PtCs2Cl2Br2 (space group #25) was studied in PET-OMAD-S (machine-learned potential), where its volume equals 38.0 Å³ per atom.
Within N12, Au3Pd (space group #139) is found to have a calculated band gap of 0.00 eV.
Within PBEsol, Pb4MgSe4S (space group #71) is found to have a formation energy of -0.66 eV per atom.
Within r2SCAN, Ir2Pt (space group #164) (remark: doubtful) is found to have a resistivity from phonons at 300 K (in the basal plane) of 7.493 μΩ cm.
MgPt2Zn3 (space group Cmmm) was studied in HSE06, where its calculated band gap equals 0.00 eV.
Within PBEsol, ZnSbP (space group I212121) (on the lattice of ZnAsP) (remark: without LO-TO splitting) is found to have a highest zone-center phonon of 385 cm⁻¹.
RuIrGe2 (space group Pmc21) was studied in SevenNet-l3i5 (machine-learned potential), where its bulk modulus equals 190 GPa.
Co4IrMn (space group #216) was studied in r2SCAN, where its formation energy equals -0.08 eV per atom.
cristobalite-type PNO (space group #24) was studied in r2SCAN, where its formation energy equals -1.36 eV per atom. Experiment gives PNO (alloy, I-42d) a formation enthalpy of -371.7 kJ/mol (298 K, high-temperature solution calorimetry in sodium molybdate melt).
Within PBEsol, HgCaO2 (space group #166) (+1.5% uniaxial strain along [11-20]) is found to have a calculated band gap of 2.41 eV.
Within LDA, TiTaN2 (space group #189) is found to have a formation energy of -1.71 eV per atom.
Within PBEsol, GaV (space group #63) (+0.75% biaxial strain in the (001) plane) is found to have a lowest optical phonon at the zone centre (negative if imaginary) of 22.60 cm⁻¹.
Ta2W5 (space group R-3m) was studied in HSE06, where its lowest optical phonon at the zone centre (negative if imaginary) equals 138.8 cm⁻¹.
AuRbCsF6 (space group #8) (+3% biaxial strain in the (010) plane, other dimensions held) was studied in PBEsol, where its energy relative to the unstrained cell equals 3.785 meV/atom and its mean in-plane stress, positive in tension equals 0.947 GPa.
Within PET-OMAD-S (machine-learned potential), Mg2Hg2Sr3P4 (space group #164) is found to have a shear modulus (Hill average) of 29.77 GPa, a Young's modulus (Hill average) of 74.91 GPa, an elastic constant C11 of 97.07 GPa, an elastic constant C12 of 34.04 GPa, an elastic constant C13 of 34.38 GPa and an elastic constant C33 of 70.36 GPa.
Within PBEsol, HfCa2Se4 (space group #139) is found to have a lowest optical phonon at the zone centre (negative if imaginary) of -86.73 cm⁻¹.
ZnIn2SnN4 (space group I-4) was studied in MACE-MPA-0 (machine-learned potential), where its shear modulus (Hill average) equals 55.88 GPa, its Young's modulus (Hill average) equals 146.7 GPa, its elastic constant C11 equals 172.7 GPa, its elastic constant C12 equals 111.0 GPa, its elastic constant C13 equals 108.8 GPa and its elastic constant C33 equals 172.4 GPa.
Within HSE06, Au2LaSrP2 (space group #164) is found to have a volume of 22.8 Å³ per atom.
Within rVV10, VWS3Te (space group #156) is found to have a density of states within about 0.2 eV of the Fermi level of 0.263 states/eV per atom, a spin polarisation near the Fermi level of -54.95 %, a shear modulus (Hill average) of 27.80 GPa, a Young's modulus (Hill average) of 70.54 GPa, an elastic constant C11 of 164.8 GPa and an elastic constant C12 of 49.05 GPa.
Within TM, In2Ni (space group #140) (remark: doubtful) is found to have a density of states within about 0.2 eV of the Fermi level of 0.455 states/eV per atom.
Within HSE06, Al2Se3 (space group Cc) (+2% biaxial strain in the (001) plane, other dimensions held) is found to have a calculated band gap of 2.85 eV. Measurements on unstrained Al2Se3 (Cc) find a band gap of 3.1 eV.
B2AsSb (space group #115) was studied in HSE06, where its calculated smallest direct gap equals 1.482 eV.
La2NiSi3 (space group Pmm2) was studied in HSE06, where its volume equals 20.8 Å³ per atom.
Mg2Zn4SeTe5 (space group P3m1) was studied in TASK, where its calculated smallest direct gap equals 2.035 eV.